Computed values

alpha-silicon nitride, (0001)-plane biaxial strain: -1.5% | HSE06 | calculated energy band gap: 6.38 eV [observed: unstrained Si3N4 (P31c): optical gap = 5.6 eV (powder, diffuse reflectance edge)]
NbTa₂C₃ (P3̄m1, No. 164) | LDA | calculated energy band gap: 0.00 eV
AlIn₂P₂As (P3m1, No. 156) | PBEsol+D3(BJ) | conduction-band effective mass: 0.08 m_0
Al₂CuRu (P4/mmm, No. 123) | PBEsol (remark: without LO-TO splitting) | maximum zone-center phonon frequency (no LO-TO splitting): 412 cm⁻¹